Calculated properties

When Hg2Zn3S2Se3 (R3m, No. 160) is calculated with r2SCAN50, the calculated lowest direct bandgap is 3.315 eV. We ran SevenNet-0 (machine-learned potential) on MgHfIrGa (F-43m, No. 216) and found that its formation enthalpy is -0.54 eV atom⁻¹. We ran EAM (force field) on MoNiAl (P-6m2, No. 187) and found that its elastic modulus C44 is 18.08 GPa, its Voigt-Reuss-Hill Poisson ratio ν_VRH is 0.379, its isotropic aggregate V_P is 4.467 km/s, its polycrystalline shear wave velocity is 1.974 km/s and its elastic-constant Debye temperature T_D is 267.9 K. We ran HSE06 on Na2CdSnSTe3 (Cm, No. 8) and found that its calculated bandgap energy is 0.92 eV. We ran OFR2 on MgPb2Ge2S5 (R3m, No. 160) and found that its calculated lowest direct bandgap is 0.501 eV. We ran r2SCAN+rVV10 on Ag3Cu (I4/mmm, No. 139) and found that its volume is 15.6 Å³ per atom. We ran DD-r2SCANH on RaMgPH (P3m1, No. 156) and found that its calculated lowest direct bandgap is 3.465 eV. We ran PET-OMAD-S (machine-learned potential) on TiIrP (F-43m) and found that its formation enthalpy is -0.90 eV atom⁻¹. When spinel ZnGa2O4 is calculated with PBEsol, the lowest optical phonon frequency at Γ (imaginary shown as negative) is 127.4 cm^-1, the one-third of the trace of the high-frequency dielectric tensor is 4.249, the zero-frequency electronic refractive index (directional average) is 2.061 and the double refraction (n_e − n_o) is 0.000. In experiments on it, the electronic permittivity is 3.78 (single crystal, infrared ellipsometry) and the refractive index is 1.948 (spinel, single crystal, at 600 nm, ellipsometry). When Al4SnSb2Te (I-42m) is calculated with PBEsol+D3(BJ), the volume is 28.6 Å³ per atom. We ran HSE06 on CeSnO4 (P4/mmm, No. 123) (-3% (001) biaxial strain) and found that its calculated bandgap energy is 2.31 eV. We ran rVV10 on CdN2F2 (C2/m, No. 12) (remark: doubtful: the result may have an error that comes from the set-up or the analysis) and found that its maximum phonon frequency at Γ (simulation cell) is 2318 cm^-1. When La2SrIn (P4/mmm, No. 123) is calculated with LDA, the average v_F is 1.892 10⁵ m/s. When Mg2CaBN3 (P6_3/mmc, No. 194) is calculated with optB88-vdW, the density of states N(E) averaged over approximately E_F ± 0.4 eV is 0.210 states/eV per atom. We ran r2SCAN on NbCoAg (P63/mmc) and found that its lowest optical phonon frequency at Γ (imaginary shown as negative) is -284.5 cm^-1. We ran PBEsol on TaRhNiLi (I-4m2, No. 119) (keeping the TaRhNiCu lattice) and found that its density of states N(E) averaged over approximately E_F ± 0.2 eV is 0.550 states/eV per atom, its average v_F is 4.224 10⁵ m/s and its largest single-site spin moment (m_max) is 0.000 Bohr magnetons.